Calculated properties

formula, space group, case, theory, remark, highest zone-center phonon frequency [cm⁻¹], measured
Lu2Ti2O7, C2/m, +1.5% uniaxial strain along [001], PBEsol, without LO-TO splitting, 836, -
cubic CmPt2, #227, -, r2SCAN, without LO-TO splitting, 219, -
tetragonal YAgZnAl2, #107, -, r2SCAN, without LO-TO splitting, 293, -
PdGeS4, P2/m, at 2 GPa, LDA, without LO-TO splitting, 358, -
rhombohedral SnS2 (tin(IV) sulfide), #166, "uniaxial [1-100] strain of +4.5%, laterally clamped", rVV10, without LO-TO splitting, 315, "unstrained SnS2 (P-3m1): highest zone-centre phonon = 339 cm⁻¹ (single crystal, room-temperature far-infrared reflectivity)"
Fe6Co4MnNi, C2/m, -, r2SCAN, without LO-TO splitting, 331, -
rhombohedral In4GaP3As2, #160, uniaxial strain ε = +3% along [11-20], r2SCAN, without LO-TO splitting, 332, -
ZrGeO4, I41md, -, PBEsol, without LO-TO splitting, 808, "ZrGeO4 (I41/a): highest zone-centre phonon = 802 cm⁻¹ (powder, Raman spectroscopy)"
monoclinic ZrSe3 (zirconium triselenide), #11, uniaxial strain ε = -2% along [010], rVV10, without LO-TO splitting, 274, "unstrained ZrSe3 (P21/m): highest zone-centre phonon = 302 cm⁻¹ (298 K, Ag mode, Raman)"
tetragonal TiNiAg, #107, -, r2SCAN, without LO-TO splitting, 266, -
tetragonal SrAgSeCl, #129, -, r2SCAN, without LO-TO splitting, 259, -
tetragonal MgAuP, #129, -, LDA, without LO-TO splitting, 352, -
ZrGe, Cmcm, -3% biaxial strain in the (001) plane, PET-OMAD-S (machine-learned potential), without LO-TO splitting, 275, -
trigonal MoGe2C3, #156, -, HSE06, without LO-TO splitting, 738, -
trigonal TaW4Mo, #164, -, PBEsol, without LO-TO splitting, 248, -
monoclinic Sr4ZnCdAs4, #8, -, PBEsol, without LO-TO splitting, 193, -
tetragonal SrGa2SiN4, #121, -, r2SCAN, without LO-TO splitting, 834, -
Pt3Ga, Pm-3m, on the lattice of Pt3Pb, r2SCAN, without LO-TO splitting, 127, -
orthorhombic KNa2ZnH5, #71, under biaxial strain of -1.5% in the (001) plane, PBEsol, without LO-TO splitting, 1362, -
rhombohedral MgZrO3 (magnesium zirconium trioxide), #161, -, PBEsol, without LO-TO splitting, 731, -
Cu2AlSi2, P-3m1, -, r2SCAN, without LO-TO splitting, 311, -
TiO, P-6m2, -, r2SCAN, without LO-TO splitting, 527, -
rhombohedral ordered Cd0.6Hg0.4Se, #160, under biaxial strain of +1% in the (10-10) plane, vdW-DF3-opt2, without LO-TO splitting, 181, -
cubic HfNiCuIn, #216, under biaxial strain of -1% in the (001) plane, PBEsol, without LO-TO splitting, 187, -